DFT results

B3LYP gives omeiite (OsAs₂) a V/N of 18 Å³/atom. As measured, it has a volume of 16.66 Å³/atom (298 K, diffraction). vdW-DF3-opt2 gives perovskite KCoF3 (Pm-3m) a theoretical direct band gap of 0.50 eV. r²SCAN gives orthorhombic europium manganite a lattice constant a of 5.420 Å, a lattice parameter b of 7.679 Å and a c-axis length of 5.402 Å. Experimentally, it has a = 5.866, b = 7.448, c = 5.34 Å (diffraction, on the paper's own axes). HSE06+D3 gives Ce₁₅B₈N₂₅ (R-3c) a theoretical direct band gap of 0.52 eV. HSE06+D3 gives β-magnesium molybdate (C2/m) (remark: D3 may have made this false) a theoretical direct band gap of 5.42 eV. Measurements on it find a band gap of 4.97 eV (single crystal, optical absorption edge). vdW-DF-cx gives NiSO4·H2O (C2/c) a theoretical direct band gap of 1.48 eV. revPBE+D3 predicts that cubic perovskite potassium metaniobate has an elastic stiffness c33 of 396 GPa, an elastic stiffness c44 of 93.9 GPa and an elastic stiffness c66 of 93.9 GPa. When KNbO3 (Pm-3m) is measured, the C44 is 90 GPa (cubic perovskite). PBE+D3 gives siderite (FeCO3) (R-3c) (remark: D3 may have made this false) a static dielectric constant κ of 14. Experimentally, it has a static permittivity of 6.78 (siderite, average value, mineral powder). r2SCAN+D3 predicts that AsI₃ (arsenous iodide) (R-3) has a V/N of 39 Å³/atom. Measurements on it find a volume of 40.19 Å³/atom (diffraction). LC-ωPBE gives Al₄BaSe₇ (Pc) (after r2SCAN+rVV10 structural relaxation) a theoretical direct band gap of 8.09 eV. vdW-DF-cx gives BiTeI (P3m1) (remark: without LO-TO splitting) an ω_max(Γ) of 151 1/cm. In experiments on it, the highest zone-centre phonon is 150 cm⁻¹ (trigonal layered ambient-pressure phase, single crystal, polarised Raman spectroscopy). vdW-DF2 gives kesterite copper zinc tin sulphide a ΔHf of -0.5 eV atom⁻¹. In experiments on it, the formation enthalpy is -468 kJ/mol (at 298 K, by reaction calorimetry from simple sulphides). GGA-PBEsol predicts that TiS₃ (titanium trisulphide) (P2₁/m) has a V/N of 18 Å³/atom. Measurements on it find a volume of 18.12 Å³/atom (293 K, diffraction). vdW-DF2 gives antifluorite dipotassium telluride a V/N of 47 Å³/atom. In experiments on it, the volume is 45.15 Å³/atom (diffraction). PBE0 predicts that InBr (indium monobromide) (Cmcm) has a V/N of 34 Å³/atom. As measured, it has a volume of 32.67 Å³/atom (diffraction). revPBE gives NiMn (P4/mmm) a spin moment of manganese of 3.23 μ_B and a spin moment of nickel of 0.00 μ_B. Measurements on NiMn (tetragonal, P4/mmm) find an ordered moment of 4 μB (for Mn, 0 K). r2SCAN+rVV10 predicts that rock-salt LaSb (Fm-3m) has a lattice constant a of 6.532 Å. When it is measured, a = 6.499 Å (NaCl type, single crystal, 298 K). revTPSS predicts that PdMn (Pm-3m) has a spin moment of manganese of 3.79 μ_B. In the lab, PdMn (P4/mmm) shows an ordered moment of 4.4 μB (for Mn, neutron diffraction). r2SCAN+rVV10, corrected for spin-orbit coupling predicts that Au₂Sc (I4/mmm) has a ΔHf of -0.9 eV atom⁻¹. In the lab, it shows a formation enthalpy of -250.2 kJ/mol (high-temperature direct synthesis calorimetry). r2SCAN+rVV10 predicts that Bi2ZnB2O7 (Pba2) has a ΔHf of -2.0 eV atom⁻¹. rev-vdW-DF2 gives YAG (yttrium aluminium garnet) (Ia-3d) an elastic stiffness c33 of 315 GPa, an elastic stiffness c44 of 108 GPa and an elastic stiffness c66 of 108 GPa. In experiments on Y3Al5O12 (Ia-3d), the C44 is 113.7 GPa (single crystal). r²SCAN gives In₂Na₂GeSe₆ (Cc) a theoretical energy gap of 1.9 eV. Measurements on it find a band gap of 2.47 eV (monoclinic). revPBE+D3 predicts that TlGaTe₂ (thallium gallium ditelluride) (I4/mcm) has a V/N of 29 Å³/atom. In experiments on it, the volume is 30.48 Å³/atom (diffraction). revPBE gives CsSCN (caesium thiocyanate) (Pnma) (remark: it relaxed far from the starting structure; from a calculation that gave no moduli) an elastic stiffness c11 of 9.7 GPa, an elastic stiffness c12 of 1.1 GPa, an elastic stiffness c13 of 4.7 GPa, an elastic stiffness c33 of 7.2 GPa, an elastic stiffness c44 of 1.2 GPa and an elastic stiffness c66 of -2.2 GPa. GGA-PBEsol predicts that FeB-type hafnium monosilicide has a lattice constant a of 6.825 Å, a lattice parameter b of 3.758 Å and a c-axis length of 5.202 Å. When it is measured, a = 6.889, b = 3.772, c = 5.223 Å (diffraction, on the paper's own axes). HSE06+D3 predicts that AuRbI₃ (C2/m) has a ΔHf of -0.7 eV atom⁻¹. r2SCAN+rVV10 predicts that rock-salt calcium monosulfide has a ΔHf of -2.5 eV atom⁻¹. Experiment gives CaS (Fm-3m) a formation enthalpy of -480 kJ/mol (298 K). revPBE predicts that tetragonal TlSe (I4/mcm) has a lattice constant a of 8.463 Å and a c-axis length of 7.259 Å. As measured, it has a = 8.04, c = 7.01 Å (TlSe type). LAK gives cubic disodium molybdate a theoretical energy gap of 4.9 eV. As measured, it has an optical gap of 4.57 eV (absorption edge from [F(R)hv]^2 plot, UV-Vis diffuse reflectance). GGA-PBEsol predicts that hexagonal copper(II) sulphide has a lattice constant a of 3.743 Å and a c-axis length of 16.206 Å. Measurements on CuS (P63/mmc) find a = 3.792, c = 16.34 Å (covellite). r²SCAN predicts that tetragonal strontium tungsten oxide (using r2SCAN+D4 cell and atomic positions) has an optical permittivity ε_opt of 3.36. PBE+U predicts that spinel CdCr2Se4 (Fd-3m) has an optical permittivity ε_opt of 11.9. When it is measured, the electronic permittivity is 9 (spinel, 79 K).